First-principles data

Within PBEsol, CoZn5O6 (space group P3m1) (+2% biaxial strain in the (0001) plane, other dimensions held) is found to have an average distance from each atom to its closest neighbor of 1.990 Å, a minimum distance from Co to its nearest neighbors of 1.965 Å and a maximum first-shell bond length around cobalt of 1.987 Å.
hexagonal Co2Pt2SiGe (space group P-6m2) (under 4 GPa pressure) was studied in PBE, where its a equals 4.033 Å, its lattice parameter c equals 5.476 Å, its ρ_calc equals 13.10 g/cm³, its average distance from each atom to its closest neighbor equals 2.449 Å and its avg. NN distance at the Pt site (14 neighbors) equals 2.707 Å.
Within PBEsol, trigonal KCdLuH6 (space group P3m1) is found to have a formation energy per atom of -0.08 eV/atom.
monoclinic Ga4Se3S (space group Pm) was studied in LDA (remark: doubtful), where its me* equals 0.13 m0.
Within optB88-vdW, trigonal WTaSe2Te2 (space group P3m1) is found to have an average volume per atom of 25.0 Å^3/atom.
Within r2SCAN, tetragonal Ge2SnSiN4 (space group I-4) is found to have an average volume per atom of 14.0 Å^3/atom.
Within non-SCC DFTB (tight binding), orthorhombic SiO2 (space group P2_12_12_1) (ε_biax = -0.75% in the (100) plane) is found to have an average volume per atom of 13.3 Å^3/atom. Experimentally, unstrained SiO2 (P212121) has a volume of 15.57 Å³/atom (diffraction).
tetragonal Pb3ZrTi2O9 (space group P4mm) was studied in MACE-MPA-0 (machine-learned potential) (remark: without LO-TO splitting), where its highest optical phonon frequency at Γ equals 884 cm⁻¹.
NiCuAl2 (space group P4/mmm) (+3.6% biaxial strain in the (001) plane, other dimensions held) was studied in PBEsol, where its lowest ω_opt(Γ) (< 0 if imaginary) equals 130.1 cm⁻¹.
hexagonal YNbSe2Te2 (space group P-6m2) (lattice fixed to that of InNbSe2Te2) was studied in rev-vdW-DF2, where its DOS within ~0.2 eV of EF equals 1.185 states/eV per atom.
Within PBE+U, tetragonal LiGd5Te8 (space group I-4) is found to have a total magnetic moment per atom of 0.00 μB per atom.
orthorhombic Rb2Ge2Cl3I3 (space group Pmmm) was studied in HSE06@PBE, where its calculated minimum direct band gap equals 0.822 eV.
delta-TiN was studied in revTPSS, where its average volume per atom equals 9.5 Å^3/atom. In the lab, it shows a volume of 9.49 Å³/atom (diffraction).
Within PBEsol, Sb4Bi3Cl3 (space group C2/m) is found to have an average volume per atom of 30.7 Å^3/atom.
Within PBE, trigonal W3Mo5N8 (space group P-3m1) (ε_biax = -1% in the (0001) plane) is found to have a DOS within ~0.4 eV of EF of 0.383 states/eV per atom.
Within PBEsol, tetragonal FePt2Ni5 (space group P4/mmm) (ε_biax = +0.75% in the (001) plane) is found to have an average volume per atom of 11.8 Å^3/atom.